DFT (r2SCAN) run on Ir₃RhSi₄ [Pm] finished: cell volume per atom = 14.0 A^3/atom
DFT (r2SCAN) run on H₉InN₂O₈P₂ [Fdd2] finished: cell volume per atom = 8.9 A^3/atom [measured: volume 8.87 Å³/atom (295 K, diffraction)]
r²SCAN+rVV10 run on PtVTe4 [P2/m] finished: cell volume per atom = 25.9 A^3/atom
r²SCAN+rVV10 run on Br₂ClSc [C2/m] finished: cell volume per atom = 29.0 A^3/atom
r²SCAN+rVV10 run on SbSc₂Te [R3̄m] finished: cell volume per atom = 25.2 A^3/atom
DFT (r2SCAN) run on CrAu3 [I4/mmm] finished: cell volume per atom = 17.0 A^3/atom
r²SCAN+U+rVV10 run on Br₆Ga₂Mn [C2/c] finished: cell volume per atom = 29.9 A^3/atom
DFT (r2SCAN) run on Sc2Mn3Ir [P63/mmc] finished: cell volume per atom = 16.4 A^3/atom
DFT (r2SCAN) run on Ti3VPd12 [P4/mmm] finished: cell volume per atom = 14.8 A^3/atom
DFT (r2SCAN) run on ILi₂Na₃O₆ [C2/m] finished: cell volume per atom = 11.6 A^3/atom
DFT (r2SCAN) run on B₄FKO₆ [Cc] finished: cell volume per atom = 11.9 A^3/atom
DFT (r2SCAN) run on FeGeSi₃₀ [P1] finished: cell volume per atom = 20.0 A^3/atom